DFT results

HSE gives SrCuNiF6 [C2, #5] a formation energy of -2.80 eV/atom.

PET-OMat-S (machine-learned potential) gives HfV8MoW2 [P3m1, #156] a formation energy of -0.03 eV/atom.

MACE-MPA-0 (machine-learned potential) predicts that the point defect Ag_Pb (7-fold site) in Pb3Zr2TiO9 [Cm, #8] (sublattice concentration 1/9) has an energy of substitution of 2.44 eV.

r²SCAN gives the point defect Si_N (site 2 of 2) in Mg3HfTi2N6 [C2/m, #12] (sublattice concentration 1/18) a cell length a of 5.400 Å, a length of lattice vector b of 9.415 Å, a length of lattice vector c of 5.432 Å, an average distance from the impurity site to the 6 nearest atoms of 2.425 Å and a relative change in volume per atom of 5.668 %.

rev-vdW-DF2 gives a 2D sheet of ordered Zr0.75Ti0.25Se0.5Te1.5 [P2/m, #10] (2L) a workfunction of 5.14 eV.

HSEsol gives the (111) surface of Rb2PdI6 [Fm-3m] (6.4 Å film) an E_vac − E_CBM of 5.05 eV.

GGA-PBEsol predicts that SrCuCo2F8 [Cmmm, #65] has a magnetic moment of 0.58 Bohr magnetons per atom.

GGA-PBEsol gives a (110)-oriented TaMn4Al3 surface [P4/mmm, #123] (4.2 Å thin film) (remark: doubtful) a near-Fermi-level density of states (DOS, window half-width ≈ 0.2 eV) of 0.907 states/eV per atom and a near-EF spin polarization of -36.38 %.

r²SCAN gives ferrous dititanate [Cmcm, #63] a cell volume per atom of 11.5 Å³ per atom. In experiments on it, the volume is 11.62 Å³/atom (diffraction).

HISS predicts that the neutral point defect V_Pt (site 2 of 5) in NbMnPt14 [P4/mmm, #123] (simulation box of 32 atoms) (remark: doubtful) has a net spin magnetic moment per cell of 17.71 μ_B.

r²SCAN+D3(BJ) predicts that a 2D sheet of SnTaVS6 [Cm, #8] (1-layer slab) has an energy of cleavage of 0.36 J/m^2.

HSE gives the point defect Ni_Ag in CaAgZnSi2 [I-4m2, #119] (sublattice concentration 1/5) a near-Fermi-level density of states (DOS, window half-width ≈ 0.4 eV) of 0.185 states/eV per atom.

PET-OMat-S (machine-learned potential) gives Zn substituting for Co in ZrCo2BSi [I4mm] (1 in 10) an energy of substitution of 1.58 eV.

optB88-vdW predicts that Ba3Ru2BiO9 [P-3m1, #164] has a near-Fermi-level density of states (DOS, window half-width ≈ 0.4 eV) of 0.586 states/eV per atom.

DFT-LDA predicts that a 2D sheet of Si2Se [Cmcm, #63] (1-layer slab) has an E_vac − E_CBM of 4.74 eV.

r²SCAN gives Sc2SbSe [C2/m, #12] an elastic Debye temperature θD of 345.8 K.

HSE12s gives a (110)-oriented KNa2P surface [Fm-3m, #225] (5.1 Å thin film) an E_vac − E_CBM of 1.87 eV.

r²SCAN+D3(BJ) predicts that the neutral point defect V_Ga (next to 1 In and 3 Se) in InGa2TeSe2 [P3m1, #156] (48 atoms per supercell, pure elements as reference) has a formation energy of 2.38 eV.

HSE gives MoCuAl10 [P-1] a near-Fermi-level density of states (DOS, window half-width ≈ 0.4 eV) of 0.410 states/eV per atom.

vdW-DF-C09 predicts that a (10-10) slab of TiCoGe (with a thickness of about 10 Å, orientation given in the ordered crystal's own axes) has a near-Fermi-level density of states (DOS, window half-width ≈ 0.2 eV) of 1.082 states/eV per atom.

vdW-DF2 predicts that a (11-20)-oriented Co3PtCu3 surface [R3m, #160] (6.4 Å thin film) has a workfunction of 5.04 eV.

SevenNet-0 (machine-learned potential) gives PdAu5Cu8 [Cmmm] an elastic Debye temperature θD of 198.5 K.

optB88-vdW gives a neutral Zn-on-Pd antisite (site 1 of 7) in Pd14ZnAs [Amm2] (32-atom cell) a near-Fermi-level density of states (DOS, window half-width ≈ 0.4 eV) of 1.031 states/eV per atom.

r²SCAN predicts that a neutral Rb-on-K antisite in RbK2Bi [Fm-3m, cubic] (32-atom cell) has a mean radial shift ⟨Δr⟩ of the defect's first neighbours (negative if inward) of 0.037 Å and a maximum atomic displacement in the host lattice of 0.039 Å.